compound  symmetry  case  functional  result  measured
hexagonal LaYRh6Sn4  P6/mmm  -  PET-OMat-S (machine-learned potential)  Voigt–Reuss–Hill shear modulus 61.96 GPa; Young's modulus E in the Hill approximation 159.4 GPa; elastic constant C11 186.7 GPa; elastic constant C12 65.59 GPa; elastic constant C13 91.95 GPa; elastic constant C33 276.3 GPa  -
TiSiO4  P-421m  -  rigid-ion Morse (force field)  Voigt–Reuss–Hill shear modulus 137.6 GPa; Young's modulus E in the Hill approximation 350.6 GPa; elastic constant C11 397.6 GPa; elastic constant C12 145.0 GPa; elastic constant C13 186.2 GPa; elastic constant C33 533.2 GPa  -
cubic perovskite lanthanum aluminium oxide  -  at the lattice parameters of YAlO3  MACE-MPA-0 (machine-learned potential)  Voigt–Reuss–Hill shear modulus 153.3 GPa; Young's modulus E in the Hill approximation 386.1 GPa; elastic constant C11 442.4 GPa; elastic constant C12 178.9 GPa; elastic constant C44 169.7 GPa; polycrystalline Poisson's ratio ν (Hill average) 0.259  -
BaZrNi8Sn2  Cmmm  -  MACE-MPA-0 (machine-learned potential)  Voigt–Reuss–Hill shear modulus 46.47 GPa; Young's modulus E in the Hill approximation 123.5 GPa  -
tetragonal ScInN2  P4/mmm  -  WC  Voigt–Reuss–Hill shear modulus 120.1 GPa; Young's modulus E in the Hill approximation 297.2 GPa; elastic constant C11 376.3 GPa; elastic constant C12 78.99 GPa; elastic constant C13 122.6 GPa  -
monoclinic YGaO3  C2/m  -  DFT (PBEsol)  Voigt–Reuss–Hill shear modulus 54.26 GPa; Young's modulus E in the Hill approximation 145.3 GPa; mh* (harmonic average over directions) 2.117 m₀  -
trigonal Cd6S3SeTe2  P3m1  -  Stillinger-Weber (force field)  Voigt–Reuss–Hill shear modulus 28.45 GPa; Young's modulus E in the Hill approximation 72.04 GPa; elastic constant C11 87.64 GPa; elastic constant C12 32.16 GPa; elastic constant C13 30.66 GPa; elastic constant C33 99.92 GPa  -
rhombohedral GaAlNP  R3m  -  PET-MAD-S 1.6 (machine-learned potential)  Voigt–Reuss–Hill shear modulus 59.58 GPa; Young's modulus E in the Hill approximation 151.4 GPa; elastic constant C11 182.1 GPa; elastic constant C12 54.99 GPa; elastic constant C13 68.33 GPa; elastic constant C33 259.2 GPa  -
cubic BaSrNiAsO6  F-43m  -  MACE-MPA-0 (machine-learned potential)  Voigt–Reuss–Hill shear modulus 73.95 GPa; Young's modulus E in the Hill approximation 186.2 GPa; elastic constant C11 210.0 GPa; elastic constant C12 87.88 GPa; elastic constant C44 84.04 GPa  -
cassiterite (tin(IV) oxide)  -  -  PET-OMAD-S (machine-learned potential)  Voigt–Reuss–Hill shear modulus 46.99 GPa; Young's modulus E in the Hill approximation 129.8 GPa; elastic constant C11 186.8 GPa; elastic constant C12 185.9 GPa; elastic constant C13 136.5 GPa; elastic constant C33 387.4 GPa  shear modulus 101.8 GPa (cassiterite (rutile structure), 298 K, isotropic average), Young's modulus 263 GPa (298 K), C11 261.7 GPa (cassiterite (rutile structure), 298 K), C12 177.2 GPa (single crystal), C13 155.5 GPa (cassiterite (rutile structure), 298 K), C33 449.6 GPa (cassiterite (rutile structure), 298 K)
Cd3Te3O10  P21  -  MACE-MPA-0+D3(BJ) (machine-learned potential)  Voigt–Reuss–Hill shear modulus 22.55 GPa; Young's modulus E in the Hill approximation 60.01 GPa; polycrystalline Poisson's ratio ν (Hill average) 0.331; longitudinal wave velocity of the polycrystalline aggregate 3.803 km/s; speed of sound (shear waves, polycrystal) 1.912 km/s; Debye temperature derived from elastic moduli 259.9 K  -
face-centered cubic yttrium  -  -  MACE-MPA-0 (machine-learned potential)  Voigt–Reuss–Hill shear modulus 21.81 GPa; Young's modulus E in the Hill approximation 55.78 GPa; elastic constant C11 57.32 GPa; elastic constant C12 34.31 GPa; elastic constant C44 33.43 GPa  Y (hcp, P63/mmc): Young's modulus 63.6 GPa; Y (α, P63/mmc): shear modulus 25.5 GPa
Ag2GeO3  Cmc21  -  MACE-MPA-0 (machine-learned potential)  Voigt–Reuss–Hill shear modulus 19.81 GPa; Young's modulus E in the Hill approximation 53.54 GPa; polycrystalline Poisson's ratio ν (Hill average) 0.351; longitudinal wave velocity of the polycrystalline aggregate 3.736 km/s; speed of sound (shear waves, polycrystal) 1.789 km/s; Debye temperature derived from elastic moduli 242.7 K  -
rhombohedral YSc2Al2N5  R3m  -  PET-OMat-S (machine-learned potential)  Voigt–Reuss–Hill shear modulus 118.4 GPa; Young's modulus E in the Hill approximation 296.2 GPa; elastic constant C11 377.6 GPa; elastic constant C12 127.1 GPa; elastic constant C13 85.50 GPa; elastic constant C33 431.9 GPa  -
Ga2PSb  P-4m2  -  SevenNet-l3i5 (machine-learned potential)  Voigt–Reuss–Hill shear modulus 30.23 GPa; Young's modulus E in the Hill approximation 77.18 GPa; elastic constant C11 103.7 GPa; elastic constant C12 31.86 GPa; elastic constant C13 41.96 GPa; elastic constant C33 80.45 GPa  -
In2Ga3AlSb6  P3m1  -  SevenNet-l3i5 (machine-learned potential)  Voigt–Reuss–Hill shear modulus 15.28 GPa; Young's modulus E in the Hill approximation 39.60 GPa; elastic constant C11 55.94 GPa; elastic constant C12 22.63 GPa; elastic constant C13 19.34 GPa; elastic constant C33 56.22 GPa  -